Formula  Space group  Theory  Remark  Volume per atom [Å³ per atom]  measured
CoSnO3  R-3  GGA-PBEsol  -  11.2  -
Ag4Au4Ga2Sb  C2/m  r²SCAN  -  18.2  -
Cs2GeCl5I  I4mm  HSE  -  34.7  -
ZnAl3  C2/m  GGA-PBEsol  -  15.7  -
LaNiFeAl2  P4/nmm  SevenNet-l3i5 (machine-learned potential)  -  17.4  -
BaPdCuGa2  P4/nmm  PET-OMat-S (machine-learned potential)  -  21.6  -
PtNiAl3  P3m1  PET-OMat-S (machine-learned potential)  -  15.1  -
RhCu4Al5  P4/m  r²SCAN  -  13.0  -
IrRhAl6  C2/m  SOGGA11  -  15.6  -
InGaSSe  P3m1  HSE06+D3  -  25.8  -
Zr4Pd2Bi5Sb  Fmm2  PET-OMat-S (machine-learned potential)  -  24.3  -
Co5NiIn2  I4/mmm  GGA-PBEsol  -  12.6  -
VCr3Fe5  Imm2  MACE-MPA-0 (machine-learned potential)  -  11.9  -
Ta3NbS8  R3m  optPBE-vdW  -  20.4  -
La6P5S  C2/m  MACE-MPA-0 (machine-learned potential)  -  27.4  -
NaLiMgZrSe4  P2/m  HSE  -  21.8  -
Ba2MgAgAl4  C2/m  GGA-PBEsol  -  27.4  -
half-Heusler LiZnAs  -  r²SCAN+D3(BJ)  -  16.7  -
Sc4CuAg3O8  R-3m  r²SCAN  -  13.6  -
MgZn3Ge2O8  R-3m  GGA-PBEsol  -  10.3  -
SnZnS2  Cm  rVV10  doubtful: it relaxed to a cell whose proportions differ from the given one's by over 8%  23.0  -
MgLa6Sn  P4/mmm  PET-OMat-S (machine-learned potential)  -  33.0  -
Hf2N2O  C2/m  r²SCAN  -  11.7  -
Mo2SSe3  Pmc21  r²SCAN+D3(BJ)  -  19.9  -
Ca3Nb3Ir6Al2Zn  F222  r²SCAN+SOC  -  19.2  -
Cd2SnSe2S2  P1  HSE  -  27.7  -
Ti2Nb5Mo  I4/mmm  r²SCAN+D3(BJ)-ATM  -  17.2  -
FeCoNi6  Fm-3m  HISS  -  11.2  -
SnGe6Si  I-4  r²SCAN+D3(BJ)  -  23.5  -
RhCo2Al4  R-3m  GGA-PBEsol  -  13.2  -
AgGaP2Se6  P-31c  r²SCAN+D3(BJ)  -  23.4  volume = 23.44 Å³/atom (diffraction)
LaC8  P6/mmm  r²SCAN+D3(BJ)  -  11.2  -